We ran PET-MAD-S 1.6 (machine-learned potential) on Ta5Nb (space group Pmmm, orthorhombic) (remark: without LO-TO splitting) and found that its highest zone-center phonon is 183 cm-1.

When In3GaSb4 (space group Pm, monoclinic) is calculated with MACE-MPA-0+D3(BJ) (machine-learned potential) (remark: without LO-TO splitting), the highest zone-center phonon is 203 cm-1.

When MnZn (space group Pm-3m) is calculated with DFT-r2SCAN (remark: not the ground state; doubtful; without LO-TO splitting), the highest zone-center phonon is 218 cm-1.

When zinc-blende ZnSe is calculated with DFT-PBE (remark: without LO-TO splitting), the highest zone-center phonon is 197 cm-1. Experimentally, ZnSe (F-43m) has a highest zone-centre phonon of 207 cm⁻¹ (zincblende, Raman scattering).

When Ge2SiC (space group P-6m2, hexagonal) is calculated with r²SCAN+D3(BJ) (remark: without LO-TO splitting), the highest zone-center phonon is 507 cm-1.

When Cd4HgS5 (space group P3m1) is calculated with Stillinger-Weber (force field) (remark: without LO-TO splitting), the highest zone-center phonon is 382 cm-1.

When SnSi3C4 (space group P-43m, cubic) (-1.6% axial strain in the [111] direction) is calculated with DFT (LDA) (remark: without LO-TO splitting), the highest zone-center phonon is 811 cm-1.

We ran DFT-PBE on ScSnSe2I (space group I-4m2, tetragonal) (uniaxial [001] strain of +3%, laterally clamped) (remark: without LO-TO splitting) and found that its highest zone-center phonon is 236 cm-1.

We ran DFT (LDA) on B2NSb (space group P-6m2, hexagonal) (remark: without LO-TO splitting) and found that its highest zone-center phonon is 1099 cm-1.

When InAlO3 (space group C2/m, monoclinic) is calculated with SevenNet-l3i5 (machine-learned potential) (remark: without LO-TO splitting), the highest zone-center phonon is 766 cm-1.

When Hg5Se4Te (space group I-4m2, tetragonal) is calculated with DFT-PBEsol (remark: without LO-TO splitting), the highest zone-center phonon is 163 cm-1.

When Ru2GeSi (space group P21, monoclinic) (+0.75% axial strain in the [010] direction) is calculated with PET-OMat-S (machine-learned potential) (remark: without LO-TO splitting), the highest zone-center phonon is 408 cm-1.

When rhombohedral GeTe (-0.8% equibiaxial strain in (0001)) is calculated with DFT-PBEsol (remark: without LO-TO splitting), the highest zone-center phonon is 124 cm-1. Measurements on unstrained GeTe (rhombohedral, R3m) find a highest zone-centre phonon of 122 cm⁻¹ (A1 mode, Raman).

We ran DFT-PBE on InPS4 (space group I-4, tetragonal) (-2% equibiaxial strain in (001)) (remark: without LO-TO splitting) and found that its highest zone-center phonon is 526 cm-1.

We ran DFT-PBE on La2PN (space group P4/mmm, tetragonal) (remark: without LO-TO splitting) and found that its highest zone-center phonon is 260 cm-1.

We ran SevenNet-0 (machine-learned potential) on KBiO2 (space group R-3m, rhombohedral) (remark: without LO-TO splitting) and found that its highest zone-center phonon is 394 cm-1.